{"formula": "PtAs2", "sg": "Pa-3", "xc": "DFT (PBE)", "a [angstrom]": 6.058, "lab value": "a = 5.968 Å (pyrite, 298 K, X-ray diffraction)"}
{"formula": "rock-salt PbTe", "sg": "#225", "xc": "DFT (PBE)", "a [angstrom]": 6.566, "lab value": "a = 6.452 Å (300 K)"}
{"formula": "δ-FeSe", "case": "point defect Bi_Se, substitution level 1/16", "xc": "DFT (PBE)", "a [angstrom]": 3.850, "c [angstrom]": 5.067, "average nearest-neighbor distance at the 6-coordinate dopant site [angstrom]": 2.759, "lattice volume change on a per-atom basis [%]": 2.312}
{"formula": "orthorhombic RhGe", "sg": "#62", "xc": "DFT (PBE)", "a [angstrom]": 5.717, "b-axis lattice constant [angstrom]": 3.345, "c [angstrom]": 6.496, "ρ_calc [g/cm^3]": 9.385, "average distance from each atom to its closest neighbor [angstrom]": 2.494, "shortest nearest-neighbor distance [angstrom]": 2.494, "lab value": "a = 5.704, b = 3.215, c = 6.504 Å (orthorhombic MnP-type, Pnma setting, single crystal X-ray diffraction, on the paper's own axes), density 9.7 g/cm³ (experimental, not X-ray)"}
{"formula": "cubic SrTiO3", "sg": "#221", "case": "point defect Ba_Sr, substitution level 1/8", "xc": "DFT (PBE)", "a [angstrom]": 3.950, "average nearest-neighbor distance at the 12-coordinate dopant site [angstrom]": 2.830, "lattice volume change on a per-atom basis [%]": 0.883}
{"formula": "CoNi2Al3", "sg": "Cmmm", "xc": "DFT (PBE)", "a [angstrom]": 4.085, "b-axis lattice constant [angstrom]": 12.27, "c [angstrom]": 2.862, "ρ_calc [g/cm^3]": 5.957, "average distance from each atom to its closest neighbor [angstrom]": 2.484, "shortest nearest-neighbor distance [angstrom]": 2.475}
{"formula": "monoclinic ordered PbS0.2Se0.8", "sg": "#12", "case": "point defect Al_Pb (site 1 of 3), substitution level 1/15", "xc": "DFT (r2SCAN)", "a [angstrom]": 7.476, "b-axis lattice constant [angstrom]": 4.305, "c [angstrom]": 17.72, "average nearest-neighbor distance at the 6-coordinate dopant site [angstrom]": 2.663, "lattice volume change on a per-atom basis [%]": -2.282}
{"formula": "trigonal Au2CuSn3", "sg": "#164", "case": "point defect Ag_Au (next to 2 Cu and 6 Sn), 25% Ag substitution", "xc": "DFT (PBEsol)", "a [angstrom]": 4.260, "c [angstrom]": 16.08, "average nearest-neighbor distance at the 8-coordinate dopant site [angstrom]": 2.793, "lattice volume change on a per-atom basis [%]": -0.098}
{"formula": "rhombohedral ordered Ga0.8Al0.2As", "sg": "#160", "case": "point defect Si_Ga (site 3 of 4), substitution level 1/12", "xc": "DFT (PBEsol)", "a [angstrom]": 4.036, "c [angstrom]": 49.00, "average nearest-neighbor distance at the 4-coordinate dopant site [angstrom]": 2.401, "lattice volume change on a per-atom basis [%]": 0.070}
{"formula": "MnBi2Se2Te2", "case": "2D slab", "xc": "DFT (PBE)", "a [angstrom]": 4.232, "thickness between the outermost atoms [angstrom]": 10.60}
{"formula": "trigonal Al3PAs2", "sg": "#156", "xc": "DFT (r2SCAN)", "a [angstrom]": 3.968, "c [angstrom]": 9.713}
{"formula": "Si2CGe", "sg": "R3m", "xc": "DFT (PBE)", "a [angstrom]": 3.447, "c [angstrom]": 17.90, "ρ_calc [g/cm^3]": 3.807, "average distance from each atom to its closest neighbor [angstrom]": 2.044, "shortest nearest-neighbor distance [angstrom]": 1.913}
{"formula": "monoclinic ordered Ga0.2Al0.8P0.8As0.2", "sg": "#8", "xc": "DFT (PBE)", "a [angstrom]": 13.02, "b-axis lattice constant [angstrom]": 3.928, "c [angstrom]": 9.613, "ρ_calc [g/cm^3]": 2.925, "average distance from each atom to its closest neighbor [angstrom]": 2.393, "conventional-cell β [°]": 119.6}
{"formula": "tetragonal Ba3ZrSnO7", "sg": "#107", "xc": "DFT (PBE)", "a [angstrom]": 4.225, "c [angstrom]": 21.80}
{"formula": "tetragonal Sr2NiTeO6", "sg": "#87", "xc": "DFT (r2SCAN)", "remark": "not the ground state", "a [angstrom]": 5.549, "c [angstrom]": 8.033}
{"formula": "monoclinic B4As3Sb", "sg": "#8", "xc": "DFT (r2SCAN)", "a [angstrom]": 11.50, "b-axis lattice constant [angstrom]": 3.469, "c [angstrom]": 6.019, "conventional-cell β [°]": 99.98}
{"formula": "AlBSb2", "sg": "P-4m2", "case": "Ge substituting for B, 1 in 8", "xc": "DFT (PBEsol)", "a [angstrom]": 4.048, "c [angstrom]": 5.881, "average nearest-neighbor distance at the 4-coordinate dopant site [angstrom]": 2.734, "lattice volume change on a per-atom basis [%]": 3.240}
{"formula": "cubic Li", "sg": "#229", "xc": "DFT (PBE)", "a [angstrom]": 3.439, "lab value": "a = 3.51 Å"}
{"formula": "GePb2", "sg": "I-4m2", "xc": "DFT (PBE)", "a [angstrom]": 4.651, "c [angstrom]": 20.45, "ρ_calc [g/cm^3]": 7.315, "average distance from each atom to its closest neighbor [angstrom]": 2.848, "shortest nearest-neighbor distance [angstrom]": 2.810}
{"formula": "orthorhombic TaMo2", "sg": "#63", "xc": "DFT (PBEsol)", "a [angstrom]": 3.169, "b-axis lattice constant [angstrom]": 13.53, "c [angstrom]": 4.482, "ρ_calc [g/cm^3]": 12.89, "average distance from each atom to its closest neighbor [angstrom]": 2.706, "shortest nearest-neighbor distance [angstrom]": 2.686}
{"formula": "Mg2CdZnTe4", "sg": "P3m1", "case": "V substituting for Zn, 1 in 4", "xc": "DFT (PBEsol)", "a [angstrom]": 4.506, "c [angstrom]": 14.71, "average nearest-neighbor distance at the 4-coordinate dopant site [angstrom]": 2.702, "lattice volume change on a per-atom basis [%]": 0.321}
{"formula": "Ag2GaAlO4", "sg": "P-3m1", "case": "Ge substituting for Ga, 1 in 4", "xc": "DFT (PBEsol)", "a [angstrom]": 2.928, "c [angstrom]": 12.45, "average nearest-neighbor distance at the 6-coordinate dopant site [angstrom]": 1.931, "lattice volume change on a per-atom basis [%]": 0.966}
{"formula": "orthorhombic TiMo3CN", "sg": "#44", "xc": "DFT (PBE)", "a [angstrom]": 4.260, "b-axis lattice constant [angstrom]": 4.280, "c [angstrom]": 8.068, "ρ_calc [g/cm^3]": 8.167, "average distance from each atom to its closest neighbor [angstrom]": 2.082, "shortest nearest-neighbor distance [angstrom]": 2.056}
{"formula": "tetragonal RbZn4As3", "sg": "#123", "case": "point defect Cs_Rb, substitution level 1/4", "xc": "DFT (r2SCAN)", "a [angstrom]": 4.158, "c [angstrom]": 10.48, "average nearest-neighbor distance at the 20-coordinate dopant site [angstrom]": 3.974, "lattice volume change on a per-atom basis [%]": 1.198}
{"formula": "triclinic Ga2Se2S", "sg": "#1", "case": "point defect As_Se (site 1 of 4), 8.33% As substitution", "xc": "DFT (PBE)", "a [angstrom]": 6.626, "b-axis lattice constant [angstrom]": 6.700, "c [angstrom]": 6.723, "average nearest-neighbor distance at the 3-coordinate dopant site [angstrom]": 2.462, "lattice volume change on a per-atom basis [%]": -0.757}
{"formula": "MgTiO3", "sg": "C2/m", "xc": "DFT (r2SCAN)", "a [angstrom]": 11.17, "b-axis lattice constant [angstrom]": 2.948, "c [angstrom]": 6.554}
{"formula": "LaRu3Si2", "sg": "P6/mmm", "case": "Ga substituting for Si, 16.7% Ga", "xc": "DFT (PBE)", "a [angstrom]": 5.737, "c [angstrom]": 3.583, "average nearest-neighbor distance at the 6-coordinate dopant site [angstrom]": 2.598, "lattice volume change on a per-atom basis [%]": 0.913}
{"formula": "antiperovskite Sc3AlC", "sg": "Pm-3m", "case": "Ga substituting for Al, 25% Ga", "xc": "DFT (PBEsol)", "a [angstrom]": 4.463, "average nearest-neighbor distance at the 12-coordinate dopant site [angstrom]": 3.146, "lattice volume change on a per-atom basis [%]": -0.583}
{"formula": "monoclinic HfSnZr2S8", "sg": "#10", "xc": "PBE+D3(BJ)", "a [angstrom]": 5.774, "b-axis lattice constant [angstrom]": 3.645, "c [angstrom]": 6.297, "ρ_calc [g/cm^3]": 4.612, "average distance from each atom to its closest neighbor [angstrom]": 2.553, "Hf–neighbour distance averaged over the 6 closest atoms [angstrom]": 2.543}
{"formula": "AlAs", "case": "(11-20) film, about 9 Å thick", "xc": "DFT (PBEsol)", "a [angstrom]": 5.955, "b-axis lattice constant [angstrom]": 6.483, "average distance from each atom to its closest neighbor [angstrom]": 2.539, "thickness between the outermost atoms [angstrom]": 8.133}
{"formula": "trigonal Mg3CdZn2O6", "sg": "#156", "case": "point defect Ni_Zn (site 1 of 2), substitution level 1/6", "xc": "DFT (PBE)", "a [angstrom]": 3.343, "c [angstrom]": 16.06, "average nearest-neighbor distance at the 4-coordinate dopant site [angstrom]": 1.988, "lattice volume change on a per-atom basis [%]": -0.184}
{"formula": "hexagonal NaBaP", "sg": "#189", "xc": "DFT (PBEsol)", "a [angstrom]": 7.853, "c [angstrom]": 4.630, "ρ_calc [g/cm^3]": 3.854, "average distance from each atom to its closest neighbor [angstrom]": 3.088, "shortest nearest-neighbor distance [angstrom]": 2.997, "lab value": "a = 7.94, c = 4.676 Å (diffraction)"}